Simulation summary

r2SCAN run on CuGa5O8 (F-43m), Pt interstitial defect (Pt_i) (remark: with the framework broken) finished: binding energy of one added Pt atom = -4.47 eV
r2SCAN run on rutile ZnF2 (P42/mnm) finished: volume = 11.5 Å³/atom; vs lab value: volume = 11.56 Å³/atom (diffraction)
r2SCAN run on Zr6O (P2221) finished: volume = 20.4 Å³/atom
r2SCAN run on BeAl2SiN4 (I-42m) finished: formation energy = -1.47 eV/atom
r2SCAN run on Zr7SiO16 (P1), (101) surface finished: surface energy = 1.14 J/m2
r2SCAN run on Ca6Zn2O (P21/c), (10-4) surface (remark: on (10−4), N next to Ca, H to Ca and O) finished: barrier to splitting adsorbed NH3 in r2SCAN = 0.86 eV, transition-state energy for splitting NH3 in r2SCAN = -0.051 eV
r2SCAN run on Mg2AgGa3 (Cmcm), neutral Ga vacancy defect (Vac_Ga) finished: change of the net moment by a vacancy = 0.00 μB
PBEsol run on Cu8Ge (I4/mmm) finished: shear modulus = 50 GPa, Young's modulus = 135 GPa
r2SCAN run on Fe15CoP64 (C2) finished: shear modulus = 125 GPa, Young's modulus = 290 GPa
r²SCAN+rVV10 run on B4 magnesium sulfide finished: hole self-trapping energy = 0.32 eV, depth of the self-trapped hole's level = 1.77 eV
r2SCAN run on SrPdAl (Pbcm) finished: volume = 23.1 Å³/atom
r2SCAN run on NiV2O6 (P-1) finished: volume = 10.7 Å³/atom; vs lab value: volume = 10.88 Å³/atom (diffraction)